Compound; Symmetry; System; Method; Remark; Result; expt.
Ba2Sr2Pd; P4/mmm; -; PET-OMat-S (machine-learned potential); -; "Hill-averaged shear modulus G_H 8.79 GPa; VRH Young's modulus 22.53 GPa; C11 30.69 GPa; C12 10.14 GPa; C13 9.77 GPa; C33 34.05 GPa"; -
NaLaIn2I6; R3; -; r2SCAN; -; m_h* (harmonic average over directions) 1.343 m_0; -
dehydroxylated pyrophyllite (Al2Si4O11); P-1; biaxially strained by +1.5% in the (001) plane; GW (G0W0@PBEsol); -; calculated direct gap E_g,dir 7.131 eV; -
RbCuO; I4/mmm; -; HSE06; -; calculated direct gap E_g,dir 2.753 eV; -
β-PdCu; -; -; PET-OMAD-S (machine-learned potential); -; B_0 168 GPa; -
PdZnAs; F-43m; -; HSEsol; -; calculated energy band gap 0.00 eV; -
NaScSTe; Cc; -; PET-MAD-S 1.6+D3(BJ) (machine-learned potential); -; lowest zone-center optical phonon frequency (negative if imaginary) 57.81 1/cm; -
cadmium selenogallate (CdGa2Se4); P-42m; -; PBEsol; without LO-TO splitting; highest Γ-point phonon frequency 264 1/cm; CdGa2Se4 (I-4): highest zone-centre phonon = 257 cm⁻¹ (single crystal, room-temperature Raman)
RbBrF; I4/mmm; -; r2SCAN; -; m_e* 1.25 m_0; -
Zn2TiSnO6; R3; -; SG4; -; "mean clamped-ion dielectric constant 5.349; polarization-averaged long-wavelength refractive index 2.313; optical birefringence (extraordinary minus ordinary) -0.181"; -
Co3Ga; I4/mmm; -; PBEsol+DMFT; -; "largest paramagnetic-state d-shell local moment at long times 1.607 Bohr magnetons; largest instantaneous d-shell magnetic moment 1.870 Bohr magnetons; mass enhancement m*/m 5.492"; -
B2NSb; I-42d; -; LAK; doubtful: it includes the strain energy of another functional's geometry; E_f 0.51 eV per atom; -
Hg3ZnS3Se; P3m1; -; Stillinger-Weber (force field); -; V/N 24.3 Å³ per atom; -
MgTiZn; P4/nmm; with the lattice vectors of MgHfZn; r2SCAN; -; "mean NN distance 2.811 Å; average distance from the Ti site to its 13 nearest neighbors 2.972 Å"; -
BeZn4S5; I-4m2; biaxially strained by +2.4% in the (001) plane; r2SCAN; -; strain perpendicular to the (001) plane -2.700 %; -
Rb2PdF2Br2; Pmm2; -; HSE06; -; calculated energy band gap 2.73 eV; -